SrPb3 (Pm-3m): theory against experiment

Band gap. Measurements give 0 eV (a metal, no gap). Calculations give 0.00 eV with r2SCAN+rVV10, 0.00 eV with MS2, 0.00 eV with GGA-PBEsol, 0.00 eV with SCAN, 0.00 eV with GGA-PBE, 0.00 eV with optB88-vdW, 0.00 eV with LDA, 0.00 eV with mBEEF, 0.00 eV with GW (G0W0@PBE), 0.00 eV with LAK, 0.00 eV with WC, 0.00 eV with OFR2, 0.00 eV with HSE and 0.00 eV with r²SCAN.

Debye temperature. Measurements give 135 K (by heat capacity, on a polycrystal). Calculations give 159 K with r²SCAN, 165.5 K with GGA-PBEsol, 139.1 K with MACE-MPA-0 (machine-learned potential) and 137.2 K with PET-OMAD-S (machine-learned potential).